First-principles data

Formula & Symmetry & Functional & Cell volume per atom [Å³/atom] & measured \\
\hline
pyrite-type ZnF2 & - & DFT-r2SCAN & 11 & ZnF2 (P42/mnm): volume = 11.56 Å³/atom (diffraction) \\
LaPdGe & I4_1md & DFT-r2SCAN & 23 & - \\
Ca2RhH6 & P4mm & DFT-r2SCAN & 10 & - \\
KSrSb & Pnma & DFT-r2SCAN & 40 & - \\
Th2TeSe & P4/mmm & DFT-r2SCAN & 27 & - \\
LiReN2 & P6_3/mmc & DFT-r2SCAN & 9 & - \\
PtSeS & F-43m & r²SCAN+rVV10 & 22 & - \\
LuMgF5 & C2/c & DFT-r2SCAN & 14 & - \\